Computed values

compound & symmetry & method & volume [Å³ per atom] & observed \\
\hline
ReB2-type WB2 & P63/mmc & r2SCAN & 9.5 & WB2 (P6/mmm): volume = 8.03 Å³/atom (diffraction) \\